DFT results

We ran LDA on zincblende cadmium selenide and found that its calculated band gap is 0.36 eV. In the lab, it shows a band gap of 1.7 eV (zincblende, 300 K).

We ran PBEsol on H3Cu2O3I (R-3m) and found that its calculated band gap is 0.00 eV.

We ran PBEsol on ordered Si0.25Ge0.75 (P-6m2, hexagonal) (remark: doubtful: the gap is so narrow that the bands may be crossed or inverted) and found that its calculated band gap is 0.10 eV.

When a sheet of WHfS4 is calculated with r2SCAN, the calculated band gap is 0.00 eV.

When SiCO4 (C2221, orthorhombic) (pressure: 10 GPa) is calculated with PBE0@PBE, the calculated band gap is 9.60 eV.

We ran r2SCAN on marcasite-type ruthenium diantimonide ((001) plane strained biaxially by -2%) (remark: doubtful: the gap is so narrow that the bands may be crossed or inverted) and found that its calculated band gap is 0.06 eV. When unstrained RuSb2 (Pnnm) is measured, the band gap is 0.3 eV (powder, 300 K, thermal activation of conductivity).

When orthorhombic bismuth niobate is calculated with HSE06, the calculated band gap is 4.41 eV. Experiment gives it a band gap of 3.08 eV (powder, diffuse reflectance).

We ran PBE on the potassium magnesium phosphide KMgP (P4/nmm, tetragonal) (-4.5% biaxial strain in (110), no Poisson relaxation) and found that its calculated band gap is 1.93 eV.